Ag3Sn2Ge3P6 (I-43m): theory against experiment

Volume. Calculations give 20.92 Å³/atom with r2SCAN, 20.87 Å³/atom with r²SCANh and 20.61 Å³/atom with r²SCAN+rVV10. Measurements give 20.26 Å³/atom (diffraction).